Computed values

formula & space group & theory & cell volume per atom [Å3/atom] & expt. \\
\hline
TlMgBr₂Cl & P4/mmm & r2SCAN+rVV10 & 27.2 & - \\
LuSnSbO6 & P312 & r²SCAN & 12.7 & - \\
Ba2AgNi3F12 & C2/m & r2SCAN+U & 14.2 & - \\
Hf₆PdGe₂ (hafnium palladium germanide) & P6̄2m & r²SCAN & 19.6 & - \\
C5H7BrO2Pd & P-1 & r2SCAN+rVV10 & 10.9 & volume 11.34 Å³/atom (100 K, diffraction) \\
BiCu₂S₃ (bismuth copper sulfide) & Fdd2 & r²SCAN & 20.9 & - \\
CaCuAu₄Zn₂ intermetallic & R3̄m & r²SCAN & 18.1 & - \\
Gd2Sc2BI5 & C2/m & r2SCAN+rVV10 & 31.0 & - \\
Co4GeN & C2/c & r²SCAN & 10.5 & - \\
BaPt3Al5 & Cmcm & r²SCAN & 19.3 & - \\
ScIn₇ intermetallic & Fm3̄m & r²SCAN & 24.6 & - \\
Ag₂Mg₂TeO₆ & C2/m & r²SCAN & 13.8 & - \\
GaS (gallium sulfide) & P6̄m2 & r2SCAN+rVV10 & 21.5 & GaS (P63/mmc): volume 21.57 Å³/atom (diffraction) \\
C₄H₁₂N₆O₃ & P1̄ & r2SCAN+rVV10 & 8.5 & volume 9.00 Å³/atom (184 K, diffraction) \\
Li₃CrV₄O₈ (lithium chromium vanadium oxide) & C2/m & r2SCAN+U & 9.1 & - \\
Sc3Ir4P4 & Immm & r²SCAN & 15.1 & - \\